With r²SCAN+rVV10, we obtain for tetragonal SnGeO4(101) in P-42_1m, tetragonal a semilocal IP of 7.72 eV and an electron affinity (semilocal DFT) of 5.82 eV.
Calculations on hexagonal Sr3(BO3)P in P6_3/mmc, hexagonal with an estimate of Ce³⁺'s light (r²SCAN+U ΔSCF and a learned potential's force constants) yield an estimated ΔE_Stokes(Ce³⁺) of 0.11 eV and an estimated bandwidth of each component of the Ce³⁺ emission doublet at room temperature of 132 meV.
With QSGW with the vertex, we obtain for monoclinic Zn3TeS2 in Cc, monoclinic a quasiparticle band gap from QSGW including vertex corrections of 3.13 eV and a lowest direct QP bandgap (QSGW incl. vertex correction) of 3.13 eV.
With the study of doping limits (r²SCAN+rVV10, against HSE06's band edges), we obtain for stannite CZGS in I-42m, tetragonal an n-type Fermi-level pinning position below the conduction band edge of 0.84 eV and a p-type doping limit above the VBM of 0.18 eV.
With r²SCAN+rVV10, we obtain for rhombohedral K3Au3Sb2 in R-3m, rhombohedral a minimum anti-site pair energy of 1.52 eV.
Calculations on tetragonal LaAgF4 in P4/mmm, tetragonal with DFT (r2SCAN) yield a shear modulus G of 24 GPa and a Young's modulus of 65 GPa.
Calculations on monoclinic AuScW2O8 in P2/c, monoclinic with DFT (r2SCAN) yield a bulk modulus K of 149 GPa.
Calculations on hexagonal Al2C in P6_3/mmc, hexagonal with hybrid DFT (HSE06) yield a calculated band gap Eg of 0.4 eV.